Simulation summary

According to an estimate of Ce³⁺'s light (PBEsol ΔSCF and a learned potential's force constants, scaled to measurement), tetragonal Gd$_{3}$Al$_{4}$Si$_{2}$O$_{4}$N$_{7}$ [#100] has an est. Ce(III) 5d-to-4f transition energy in emission of 2.26 eV.
According to an estimate of Ce³⁺'s light (r2SCAN+U ΔSCF and a learned potential's force constants, scaled to measurement), SrLuMgGa2Se6F [P312] has an est. Ce(III) 5d-to-4f transition energy in emission of 2.19 eV.
According to an estimate of Ce³⁺'s light (r2SCAN+U ΔSCF and a learned potential's force constants, scaled to measurement), monoclinic SrCaBN$_{2}$Cl [#11] has an est. Ce(III) 5d-to-4f transition energy in emission of 2.35 eV.
At the an estimate of Ce³⁺'s light (r2SCAN+U ΔSCF and a learned potential's force constants, scaled to measurement) level, tetragonal CaY$_{4}$Mg$_{3}$Al$_{4}$Hf$_{4}$O$_{24}$ [#82] shows an est. Ce(III) 5d-to-4f transition energy in emission of 3.00 eV.
At the an estimate of Ce³⁺'s light (PBEsol ΔSCF and a learned potential's force constants, scaled to measurement) level, monoclinic SrCa$_{2}$Al$_{2}$N$_{4}$ [#5] shows an est. Ce(III) 5d-to-4f transition energy in emission of 1.67 eV.
According to an estimate of Ce³⁺'s light (PBEsol ΔSCF and a learned potential's force constants, scaled to measurement), orthorhombic KGdF$_{4}$ has an est. Ce(III) 5d-to-4f transition energy in emission of 4.07 eV.
At the an estimate of Ce³⁺'s light (r2SCAN+U ΔSCF and a learned potential's force constants, scaled to measurement) level, Br6GdK3 [P21/c] shows an est. Ce(III) 5d-to-4f transition energy in emission of 3.42 eV.
At the an estimate of Ce³⁺'s light (r2SCAN+U ΔSCF and a learned potential's force constants, scaled to measurement) level, monoclinic Li$_{2}$CaMgAl$_{2}$N$_{4}$ [#7] shows an est. Ce(III) 5d-to-4f transition energy in emission of 1.69 eV.
According to an estimate of Ce³⁺'s light (PBEsol ΔSCF and a learned potential's force constants, scaled to measurement), tetragonal SrLaAlGeN$_{4}$ [#82] has an est. Ce(III) 5d-to-4f transition energy in emission of 2.66 eV.
At the an estimate of Ce³⁺'s light (r2SCAN+U ΔSCF and a learned potential's force constants, scaled to measurement) level, Gd2O3 [Ia-3] shows an est. Ce(III) 5d-to-4f transition energy in emission of 1.89 eV.
According to an estimate of Ce³⁺'s light (r2SCAN+U ΔSCF and a learned potential's force constants, scaled to measurement), orthorhombic LaAlBr$_{6}$ [#52] has an est. Ce(III) 5d-to-4f transition energy in emission of 3.39 eV.
According to an estimate of Ce³⁺'s light (r2SCAN+U ΔSCF and a learned potential's force constants, scaled to measurement), Y2Be2SiO7 [P21] has an est. Ce(III) 5d-to-4f transition energy in emission of 2.90 eV.
At the an estimate of Ce³⁺'s light (r2SCAN+U ΔSCF and a learned potential's force constants, scaled to measurement) level, delta′-strontium metasilicate [#14] shows an est. Ce(III) 5d-to-4f transition energy in emission of 3.54 eV.
According to an estimate of Ce³⁺'s light (r2SCAN+U ΔSCF and a learned potential's force constants, scaled to measurement), rhombohedral lanthanum yttriate [#161] has an est. Ce(III) 5d-to-4f transition energy in emission of 2.37 eV.
At the an estimate of Ce³⁺'s light (r2SCAN+U ΔSCF and a learned potential's force constants, scaled to measurement) level, monoclinic LaYI$_{2}$Cl$_{4}$ [#5] shows an est. Ce(III) 5d-to-4f transition energy in emission of 3.32 eV.
At the an estimate of Ce³⁺'s light (PBEsol ΔSCF and a learned potential's force constants, scaled to measurement) level, tetragonal LaMg$_{2}$PN$_{4}$ [#121] shows an est. Ce(III) 5d-to-4f transition energy in emission of 2.31 eV.
At the an estimate of Ce³⁺'s light (r2SCAN+U ΔSCF and a learned potential's force constants, scaled to measurement) level, tetragonal NaLa$_{5}$Si$_{12}$O$_{2}$N$_{20}$ [#75] shows an est. Ce(III) 5d-to-4f transition energy in emission of 2.36 eV.
At the an estimate of Ce³⁺'s light (PBEsol ΔSCF and a learned potential's force constants, scaled to measurement) level, triclinic Li$_{3}$SrAlO$_{4}$ [#2] shows an est. Ce(III) 5d-to-4f transition energy in emission of 2.63 eV.
According to an estimate of Ce³⁺'s light (r2SCAN+U ΔSCF and a learned potential's force constants, scaled to measurement), Cs2BaCaH6 [Fm-3m] has an est. Ce(III) 5d-to-4f transition energy in emission of 1.92 eV.
According to an estimate of Ce³⁺'s light (r2SCAN+U ΔSCF and a learned potential's force constants, scaled to measurement), monoclinic Rb$_{2}$SrHfO$_{4}$ [#13] has an est. Ce(III) 5d-to-4f transition energy in emission of 2.05 eV.
According to an estimate of Ce³⁺'s light (PBEsol ΔSCF and a learned potential's force constants, scaled to measurement), triclinic Gd$_{4}$LuSc$_{3}$O$_{12}$ [#2] (site: Gd1) has an est. Ce(III) 5d-to-4f transition energy in emission of 1.94 eV.
At the an estimate of Ce³⁺'s light (PBEsol ΔSCF and a learned potential's force constants, scaled to measurement) level, monoclinic Ba$_{4}$Mg(CN$_{2}$)$_{4}$F$_{2}$ [#14] shows an est. Ce(III) 5d-to-4f transition energy in emission of 3.47 eV.
According to an estimate of Ce³⁺'s light (PBEsol ΔSCF and a learned potential's force constants, scaled to measurement), Ba2LuSi2O2S4F3 [P4/mmm] has an est. Ce(III) 5d-to-4f transition energy in emission of 2.48 eV.
According to an estimate of Ce³⁺'s light (PBEsol ΔSCF and a learned potential's force constants, scaled to measurement), monoclinic ordered CsSr$_{0.5}$Ca$_{0.5}$I$_{3}$ [#14] has an est. Ce(III) 5d-to-4f transition energy in emission of 3.28 eV.